Zr6Sc3C8 [P3m1], point defect He_i by r2SCAN -> binding energy of a single interstitial He atom -1.03 eV, effective volume of one added helium atom 8.4 Å^3, difference in total cell magnetic moment (with minus without one interstitial He atom) -1.9 μ_B
Ag2TlP2 [Cmcm] by r2SCAN -> magnetic moment per atom 0.00 μ_B/atom
ZnMgO2 [Pmc21] by HSE06 -> calculated direct band gap 3.84 eV, D_calc 4.26 g/cc, energy relative to competing phases 40 meV/atom [experimental value: ZnMgO2 (alloy, P63mc): band gap 4.5 eV (film)]
Al4GeO8 [C2/m] by HSE06 -> calculated direct band gap 6.05 eV, D_calc 4.00 g/cc, energy relative to competing phases 13 meV/atom [experimental value: Al4GeO8 (phase not stated): density 3.63 g/cm³]
LiV6Cu7 [C2/m] by r2SCAN -> atomic volume 12.6 Å^3/atom
Zr4SrN6 [P2/m] by r2SCAN -> D_calc 5.48 g/cc, energy relative to competing phases 24 meV/atom, atomisation energy per atom 6.58 eV per atom
TaAlSrBaO6 [P63/mmc] by an optimally tuned hybrid (PBE-based) -> optimally tuned short-range exact-exchange fraction 30.5 %, position variance ⟨r²⟩ − ⟨r⟩² of the tuning Wannier function 1.49 Å²
indium oxide [Pnma] by r2SCAN -> atomic volume 11.9 Å^3/atom [experimental value: In2O3 (R-3c): volume 12.61 Å³/atom (diffraction)]
Al3GaO6 [Pc] by HSE06 -> calculated bandgap 6.87 eV [experimental value: Al3GaO6 (alloy, R-3c): band gap 7.88 eV (film, XPS energy-loss onset)]
VAl7O12 [R3] by r2SCAN+U -> G 142 GPa, elastic modulus 359 GPa
GaMgAgSe3 [Cm] by r2SCAN+rVV10 -> atomic volume 25.1 Å^3/atom
ZnCd2Se3 [Cmc21] by HSE06 -> atomic volume 26.9 Å^3/atom